Calculated properties

Li2CN2 in R-3m by r2SCAN => volume 10.5 Å³/atom [expt.: Li2CN2 (I4/mmm): volume = 11.78 Å³/atom (diffraction)]
Ga2SiS in I-42d, uniaxially strained by +1% along [100] by PBEsol => volume 21.4 Å³/atom
MgScAg4 in F-43m by r²SCAN+D3(BJ)-ATM+SOC => volume 19.0 Å³/atom
In3Al2P2Sb3 in R3m by HSEsol => volume 28.0 Å³/atom
PbBiVO5 in P-1, at 2.5 gigapascals by r2SCAN => volume 14.9 Å³/atom
4H-ZnS by HSE06 => volume 20.0 Å³/atom [expt.: volume = 19.81 Å³/atom (4-layer polytype, diffraction)]
wurtzite CdSe in P63mc, -1.5% biaxial strain in the (11-20) plane by PBEsol+D3(BJ) => volume 26.8 Å³/atom [expt.: unstrained CdSe (P63mc): volume = 28.05 Å³/atom (diffraction)]
SrCu2P4 in I4/mmm by r2SCAN => volume 18.4 Å³/atom
Ga4AlN4As in I-4m2, at 5 GPa by HSE12 => volume 12.5 Å³/atom
PbSn4SeTe4 in I4mm by HSE06 => volume 32.1 Å³/atom
GeSi5 in Imm2, uniaxially strained by +2% along [001] by Tersoff (force field) => volume 20.6 Å³/atom
ordered In0.75Ga0.25N in P-43m by LDA => volume 14.0 Å³/atom